C3 Nb1 Ta2 (space group #71) by GGA-PBEsol -> volume per atom 11.0 Å^3/atom
zinc tin trioxide (space group #12) by rigid-ion Morse (force field) -> volume per atom 12.1 Å^3/atom
tellurium-I, (0001) face, slab thickness = 4.0 Å by LAK -> work function 4.07 eV; vs experimental value: Te (P3121): work function 4.95 eV
Bi2 O6 Sr1 (space group #162) by PET-OMat-S (machine-learned potential) -> volume per atom 16.8 Å^3/atom; vs experimental value: volume 15.77 Å³/atom (diffraction)
Br3 Ga1 La3 (space group #221), S replacing Br (S_{Br}), 1 out of 12 by DFT-LDA (remark: doubtful: it includes the strain energy of another functional's geometry) -> substitution energy -0.65 eV
tantalum monoarsenide (space group #109), (100) face, slab thickness = 6.9 Å by PET-OMAD-S (machine-learned potential) -> surface energy γ 2.35 J/m2
B3 Ga1 P2 Sb2 (space group #35) by WC -> volume per atom 16.7 Å^3/atom
dicalcium silicide (space group #225), (111) face, slab thickness = 16.6 Å by r2SCAN+D3(BJ) -> valence band maximum below the vacuum level 2.88 eV
As1 Br1 Ca1 Cd1 (space group #187), (11-20) face, slab thickness = 9.6 Å by HSE -> computed minimum direct band gap 2.184 eV
ordered GaP0.25As0.75 (space group #160) by HSE03 -> computed minimum direct band gap 1.132 eV; vs experimental value: GaP0.25As0.75 (alloy, F-43m): band gap 1.72 eV (film, photoluminescence)
half-Heusler ZrPdSn, (110) face, slab thickness = 6.7 Å by GGA-PBE (remark: doubtful: it includes the strain energy of another functional's geometry) -> surface energy γ 1.64 J/m2
Ge1 Sb2 Se2 Te2 (space group #160), neutral interstitial F atom (F_{i}), 28-atom supercell, elemental reference states by vdW-DF2 (remark: doubtful: it includes the strain energy of another functional's geometry) -> formation energy -1.70 eV